Calculated properties

With GGA-PBEsol, we obtain for Zr3Al (Pm-3m) a volume of 20.3 Å³ per atom. Experimentally, it has a volume of 21.18 Å³/atom (diffraction).

Calculations on rock-salt ZrN (Fm-3m) with r²SCAN yield an electron-phonon coupling constant λ of 0.855 and an electrons' mean free path at 300 K of 4.715 nm. Measurements on it find an electron–phonon coupling constant of 0.6266 (by McMillan's formula).